| crystal | symmetry | system | theory | calculated E_gap [eV] | experiment |
|---|---|---|---|---|---|
| ThLi2K2O4 | C2/m | -2.25% biaxial strain in the (001) plane, other dimensions held | M08-SO | 6.84 | - |
| YLaSe3 | Fdd2 | - | HSE | 2.43 | - |
| CsBrCl | C2/m | - | B3PW91 | 3.78 | - |
| LuGeTe | P4/nmm | - | HSE | 0.00 | - |
| Sn2Ir2Cu | C2/m | - | GGA-PBEsol | 0.00 | - |
| HgHfSe2 | P3m1 | - | M06-2X | 2.43 | - |
| VCu3S3Te | R3m | - | MS2 | 1.03 | - |
| Al2In2PAs3 | P3m1 | - | TASK | 1.90 | - |
| Cr2CP2 | R-3m | - | LDA | 0.00 | - |
| AlGaN2 | Cm | +1.5% uniaxial strain along [100] | r²SCAN | 3.39 | - |
| NbWTi2C4 | P4mm | - | HISS | 0.00 | - |
| MgBaAsH | P3m1 | - | r²SCAN | 2.21 | - |
| BaAg2TiF8 | P2/m | -1.5% biaxial strain in the (100) plane | HSE | 3.58 | - |
| RuTaAs | F-43m | +3% biaxial strain in the (111) plane, other dimensions held | B3PW91 | 1.25 | - |
| SnGeSi6 | R3 | - | HSEsol+SOC | 0.00 | - |
| Co2GaGe2 | P-3m1 | - | HSE12s+SOC | 0.00 | - |
| BaZrN2 | P4/nmm | - | RS-DDH | 2.18 | band gap 1.97 eV (polycrystal, optical absorption edge) |
| full-Heusler AlFe2Ta | - | at 16 GPa | GGA-PBEsol | 0.30 | - |
| rhombohedral Ca3SiO5 | R3m | - | M06-2X | 7.07 | - |
| WSTe | R3m | - | r2SCAN+rVV10 | 0.41 | - |
| Hf2SnS6 | C2/m | - | HSE | 1.56 | - |
| Sn2InPtBa | Imm2 | +0.8% biaxial strain in the (001) plane | HSE | 0.00 | - |
| CsK2Rb2F5 | C2/m | -1% uniaxial strain along [001] | HSE | 7.68 | - |
| Er3InO | Pm-3m | - | LDA (VWN) | 0.00 | - |